Simulation summary

According to r²SCAN, CoMg$_{6}$Ge$_{2}$H$_{6}$ (I4/mmm) has a maximum local magnetic moment of 0.43 μB, a saturation magnetization of 0.00 T, an absolute value of the spin polarization at E$_{F}$ of 0.0 % and an energy advantage of parallel spin alignment over the best alternative arrangement of -14.8 meV per magnetic atom.
According to r2SCAN+rVV10, KCrF3 (I4/mcm) has a maximum local magnetic moment of 3.08 μB, a saturation magnetization of 0.00 T and an energy advantage of parallel spin alignment over the best alternative arrangement of -5 meV per magnetic atom. Experiment gives KCrF3 (monoclinic perovskite (I112/m), C2/m) an ordered moment of 3.34 μB (for Cr, 10 K, neutron powder diffraction).
According to r²SCAN, ZrTbSb (I4/mmm) (remark: 4f moments left out; the magnetic order is undecided) has a maximum local magnetic moment of 0.04 μB, a saturation magnetization of 0.03 T, an absolute value of the spin polarization at E$_{F}$ of 9 % and an energy advantage of parallel spin alignment over the best alternative arrangement of -1 meV per magnetic atom. In experiments on ZrTbSb (I4/mmm), the ordered moment is 5.6 μB (powder, for Tb, 2 K, neutron diffraction).
According to r²SCAN, OsVLu (Imma) has a maximum local magnetic moment of 0.60 μB, a saturation magnetization of 0.00 T, an absolute value of the spin polarization at E$_{F}$ of 0.0 % and an energy advantage of parallel spin alignment over the best alternative arrangement of -12.6 meV per magnetic atom.
According to r²SCAN, CrLuSeS (R3m) has a maximum local magnetic moment of 3.79 μB and a saturation magnetization of 0.54 T.
According to r²SCAN, W3Mn3C (Fd-3m) has a maximum local magnetic moment of 2.91 μB, a saturation magnetization of 0.40 T and an absolute value of the spin polarization at E$_{F}$ of 9 %.
At the r²SCAN level, ThPbO$_{3}$ (P4/mmm) shows a maximum local magnetic moment of 0.79 μB, a saturation magnetization of 0.14 T and an absolute value of the spin polarization at E$_{F}$ of 62 %.
According to r²SCAN, Pa$_{2}$O$_{3}$N (P-4m2) has a maximum local magnetic moment of 0.37 μB, a saturation magnetization of 0.15 T, an absolute value of the spin polarization at E$_{F}$ of 90 % and an energy advantage of parallel spin alignment over the best alternative arrangement of 18 meV per magnetic atom.
At the r²SCAN level, YSe (yttrium monoselenide) (P-6m2) shows a maximum local magnetic moment of 0.32 μB, a saturation magnetization of 0.21 T, an absolute value of the spin polarization at E$_{F}$ of 20 % and an energy advantage of parallel spin alignment over the best alternative arrangement of 26.8 meV per magnetic atom.
At the r²SCAN level, CoMgB (Pnma) (remark: the magnetic order is undecided) shows a maximum local magnetic moment of 0.27 μB, a saturation magnetization of 0.00 T, an absolute value of the spin polarization at E$_{F}$ of 0.0 % and an energy advantage of parallel spin alignment over the best alternative arrangement of -1 meV per magnetic atom.
At the r2SCAN+rVV10 level, NiTeO4 (Cmmm) shows a maximum local magnetic moment of 1.64 μB, a saturation magnetization of 0.00 T and an energy advantage of parallel spin alignment over the best alternative arrangement of -32 meV per magnetic atom.
At the r²SCAN level, Ru$_{2}$FeNb (P4/mmm) shows a maximum local magnetic moment of 3.44 μB, a saturation magnetization of 0.00 T, an absolute value of the spin polarization at E$_{F}$ of 0.0 % and an energy advantage of parallel spin alignment over the best alternative arrangement of -6 meV per magnetic atom.
According to r2SCAN+rVV10, Ba2CaLaSb2 (Immm) has a maximum local magnetic moment of 0.21 μB, a saturation magnetization of 0.00 T, an absolute value of the spin polarization at E$_{F}$ of 0.0 % and an energy advantage of parallel spin alignment over the best alternative arrangement of -6.5 meV per magnetic atom.
At the r²SCAN level, FeCoO$_{4}$ (Cmmm) shows a maximum local magnetic moment of 1.60 μB, a saturation magnetization of 0.67 T, an absolute value of the spin polarization at E$_{F}$ of 100 % and an energy advantage of parallel spin alignment over the best alternative arrangement of 6 meV per magnetic atom.
According to r²SCAN, Pd$_{4}$Yb$_{3}$La (Im-3m) (remark: the magnetic order is undecided) has a maximum local magnetic moment of 0.26 μB, a saturation magnetization of 0.05 T, an absolute value of the spin polarization at E$_{F}$ of 73 % and an energy advantage of parallel spin alignment over the best alternative arrangement of 0.0 meV per magnetic atom.
According to r²SCAN, CsBaNiGa (Cmcm) has a maximum local magnetic moment of 0.05 μB, a saturation magnetization of 0.02 T and an absolute value of the spin polarization at E$_{F}$ of 27 %.
According to r²SCAN, CaMnO$_{3}$ (calcium manganite) (R-3c) has a maximum local magnetic moment of 2.40 μB, a saturation magnetization of 0.00 T and an energy advantage of parallel spin alignment over the best alternative arrangement of -54.2 meV per magnetic atom. Experimentally, CaMnO3 (perovskite, Pnma) has an ordered moment of 2.7 μB (for Mn, 97% of Mn as Mn4+).
According to r²SCAN, Fe$_{2}$Ge (Pbcm) has a maximum local magnetic moment of 2.79 μB, a saturation magnetization of 1.53 T, an absolute value of the spin polarization at E$_{F}$ of 58 % and an energy advantage of parallel spin alignment over the best alternative arrangement of 26 meV per magnetic atom.
According to r²SCAN, MnWN2 (R3m) has a maximum local magnetic moment of 3.90 μB, a saturation magnetization of 0.00 T and an energy advantage of parallel spin alignment over the best alternative arrangement of -214 meV per magnetic atom.
At the r2SCAN+rVV10 level, Ac$_{4}$GdS$_{5}$ (I4/m) shows a maximum local magnetic moment of 7.04 μB, a saturation magnetization of 0.31 T, an absolute value of the spin polarization at E$_{F}$ of 0.0 % and an energy advantage of parallel spin alignment over the best alternative arrangement of 13 meV per magnetic atom.
At the r²SCAN level, KCrTe2 (R-3m) (remark: the magnetic order is undecided) shows a maximum local magnetic moment of 3.26 μB, a saturation magnetization of 0.29 T and an energy advantage of parallel spin alignment over the best alternative arrangement of 0.0 meV per magnetic atom.
At the r²SCAN level, IrLi$_{2}$F (R-3m) (remark: the magnetic order is undecided) shows a maximum local magnetic moment of 0.15 μB and an absolute value of the spin polarization at E$_{F}$ of 13 %.
According to r²SCAN, Y2CF (P-3m1) has a maximum local magnetic moment of 0.05 μB, a saturation magnetization of 0.00 T, an absolute value of the spin polarization at E$_{F}$ of 0.0 % and an energy advantage of parallel spin alignment over the best alternative arrangement of -40 meV per magnetic atom.
At the GGA-PBE level, CrNbP (Pnma) shows a maximum local magnetic moment of 1.23 μB, a saturation magnetization of 0.40 T, an absolute value of the spin polarization at E$_{F}$ of 31 % and an energy advantage of parallel spin alignment over the best alternative arrangement of 9 meV per magnetic atom.
According to r2SCAN+rVV10, NbHgTe$_{2}$ (P-6m2) (remark: the magnetic order is undecided) has a maximum local magnetic moment of 0.62 μB, a saturation magnetization of 0.00 T, an absolute value of the spin polarization at E$_{F}$ of 0.0 % and an energy advantage of parallel spin alignment over the best alternative arrangement of -1 meV per magnetic atom.
At the r2SCAN+U level, CrLi$_{2}$O$_{3}$ (Fddd) shows a maximum local magnetic moment of 1.67 μB, a saturation magnetization of 0.00 T and an energy advantage of parallel spin alignment over the best alternative arrangement of -9 meV per magnetic atom.
At the r²SCAN level, NiCeP (P6$_{3}$/mmc) shows a maximum local magnetic moment of 0.82 μB, a saturation magnetization of 0.21 T, an absolute value of the spin polarization at E$_{F}$ of 68 % and an energy advantage of parallel spin alignment over the best alternative arrangement of 22 meV per magnetic atom.
According to r²SCAN, OsNiLuH$_{6}$ (R3m) (remark: the magnetic order is undecided) has a maximum local magnetic moment of 0.82 μB, a saturation magnetization of 0.00 T and an energy advantage of parallel spin alignment over the best alternative arrangement of -1 meV per magnetic atom.
According to r2SCAN+U, Cr$_{5}$O$_{12}$ (R-3) has a maximum local magnetic moment of 2.28 μB, a saturation magnetization of 0.00 T and an energy advantage of parallel spin alignment over the best alternative arrangement of -16 meV per magnetic atom.
According to r²SCAN, Ag$_{2}$Ba$_{3}$Ge$_{2}$Te (R-3m) has a maximum local magnetic moment of 0.11 μB, a saturation magnetization of 0.03 T and an absolute value of the spin polarization at E$_{F}$ of 64 %.
According to r²SCAN, Gd$_{2}$H$_{4}$S (R-3m) has a maximum local magnetic moment of 6.83 μB, a saturation magnetization of 0.00 T and an energy advantage of parallel spin alignment over the best alternative arrangement of -6 meV per magnetic atom.
According to r2SCAN+rVV10, RuY$_{6}$I$_{10}$ (P-1) has a maximum local magnetic moment of 0.19 μB, a saturation magnetization of 0.00 T and an energy advantage of parallel spin alignment over the best alternative arrangement of -2.7 meV per magnetic atom.